First-principles data

Within r2SCAN, NaGaO2 (I-42d) (-3% biaxial strain in the (100) plane) is found to have a static dielectric constant of 6.9. K3HF2 (Immm) was studied in r2SCAN+D3(BJ)-ATM, where its static dielectric constant equals 5.8. Na2CdSnS4 (I-4) (+2.25% shear strain between [110] and [001]) was studied in PBEsol, where its static dielectric constant equals 7.9. Within PBEsol, AlTaO4 (I41/a) is found to have a static dielectric constant of 22.3. layered lithium niobite (-2% [11-20] uniaxial strain) was studied in PBEsol, where its static dielectric constant equals 14.6. In3GaAlP5 (R3m) was studied in PBEsol (remark: doubtful), where its static dielectric constant equals 13.2. Within r2SCAN, SrBa2Br5Cl (Cm) is found to have a static dielectric constant of 7.9. Within PBEsol, rhombohedral Y6WO12 (R-3) (+3% equibiaxial strain in (11-20), other strain components zero) is found to have a static dielectric constant of 32.0. α-cadmium diphosphide was studied in r2SCAN+D3(BJ)-ATM, where its static dielectric constant equals 10.5. rhombohedral ZnAlAsS (R3m) was studied in r2SCAN, where its static dielectric constant equals 9.8. BaSrAlTaO6 (F-43m) was studied in PBEsol, where its static dielectric constant equals 24.5. monoclinic Be4Si3CN8 (C2) (-2.4% [001] uniaxial strain) was studied in r2SCAN, where its static dielectric constant equals 8.5. ilmenite-type LN was studied in PBEsol, where its static dielectric constant equals 22.2. In the lab, LiNbO3 (R3c) shows a static permittivity of 28 (single crystal, 298 K, component along modulating field). Within r2SCAN, monoclinic ordered Cs1.5Rb0.5CuP (Pm) (remark: doubtful) is found to have a static dielectric constant of 12.5. rock-salt barium monoxide was studied in r2SCAN (remark: doubtful: two programs disagree under PBEsol), where its static dielectric constant equals 59.2. As measured, it has a static permittivity of 34 (dielectric measurement up to radio frequencies). Within PBEsol, tetragonal lithium indium selenide (I-42d) (lattice parameters set to LiGaSe2 values) is found to have a static dielectric constant of 9.0. In experiments on unstrained LiInSe2 (orthorhombic, Pna21), the static permittivity is 8.5. Rb2Li2ThO4 (C2/m) was studied in r2SCAN, where its static dielectric constant equals 10.7. cubic Fr2LuAgBr6 (Fm-3m) (+0.75% [110] uniaxial strain) was studied in r2SCAN+D3(BJ)-ATM, where its static dielectric constant equals 8.6. SiGe (P21) (-3% uniaxial strain along [100]) was studied in PBEsol, where its static dielectric constant equals 29.4. Within r2SCAN+D3(BJ), beta-yttrium pyrosilicate is found to have a static dielectric constant of 8.6. tetragonal strontium trisulfide (P-42_1m) was studied in PBEsol, where its static dielectric constant equals 14.2. Within BLYP, cubic dimagnesium carbide (Fm-3m) (biaxially strained by +3% in the (001) plane) (remark: doubtful) is found to have a static dielectric constant of 21.6. Na2Mg2SbAs (P4mm) (1 + 1 superlattice) was studied in PBEsol (remark: doubtful), where its static dielectric constant equals 19.7. Within PBEsol, orthorhombic ordered Ba0.25Sr0.5Ca0.25O (Cmmm) (biaxially strained by -0.8% in the (001) plane) is found to have a static dielectric constant of 24.1.